Computed values

In the lab, unstrained BaTiO3 (Pm-3m) shows a band gap of 3.41 eV (thermal gap from high-temperature equilibrium conductivity (above 600 C), conductivity minimum vs PO2). Calculations on cubic barium titanate (Pm3̄m) (biaxial ε∥ = +0.75%, (110) plane) with HSE06 yield a calculated min. direct gap of 3.076 eV.
Calculations on Cd₂ZnSeTe₂ (P3m1) (biaxial ε∥ = +0.8%, (101̄0) plane) with Stillinger-Weber (force field) yield a strain energy per atom of 0.991 meV per atom and an average in-plane stress (tensile positive) of 0.665 GPa.
Calculations on the cesium thallium titanium fluoride CsTlTiF₆ (P3m1) (under uniaxial strain of -3% in the [112̄0] direction) with PET-OMat-S (machine-learned potential) yield a strain energy per atom of 1.283 meV per atom and a longitudinal stress in uniaxial tension (+) or compression (−) of -0.687 GPa.
As measured, CuBiS2 (Pnma) has a volume of 21.85 Å³/atom (diffraction). With PBE, we obtain for the copper bismuth sulfide CuBiS₂ (P3m1) an atomic volume of 24 Å3/atom.
With MACE-MPA-0 (machine-learned potential), we obtain for the cesium chromium sulfide CsCrS₂ (R3̄m) an elastic stiffness c44 of 29.54 GPa, a Poisson's ratio νH in the Hill approximation of 0.249, a vL (polycrystal) of 4.483 km/s, a polycrystalline shear wave velocity of 2.591 km/s and a θD from the mean sound velocity of 301.5 K.
Calculations on strontium titanate (Imma) (biaxial ε∥ = -2.4%, (001) plane) with PBE (remark: doubtful) yield a mh* (harmonic average over directions) of 1.473 mₑ.
With PBEsol, we obtain for Ti₂SiGeO₈ (Immm) (biaxial ε∥ = +0.5%, (001) plane) a mh* (harmonic average over directions) of 1.669 mₑ, a strain energy per atom of 0.854 meV per atom and an average in-plane stress (tensile positive) of 3.392 GPa.
With r²SCAN, we obtain for Cu4V2O7 (C2221) a max. atomic spin moment ms of 0.000 μB.
With PBE, we obtain for ordered Sn₀.₂₅Ge₀.₇₅ (P6₃mc) (biaxial ε∥ = +1%, (0001) plane) a strain energy per atom of 1.868 meV per atom and an average in-plane stress (tensile positive) of 1.147 GPa.
With PBEsol, we obtain for K2CuFeH6 (P4/mmm) an atomic volume of 11 Å3/atom.
Calculations on Sr2HfRuO6 (I4/m) with optB88-vdW yield a density of states within about 0.2 eV of the Fermi energy of 0.277 states/eV per atom, a spin polarization near the Fermi level of -95.16 % and a max. atomic spin moment ms of 1.383 μB.
As measured, CsSnCl1.5Br1.5 (alloy, Pm-3m) has a band gap of 2.26 eV (diffuse reflectance). Calculations on Cs₂Sn₂Cl₃Br₃ (Pmm2) with PBEsol yield a calculated min. direct gap of 0.390 eV.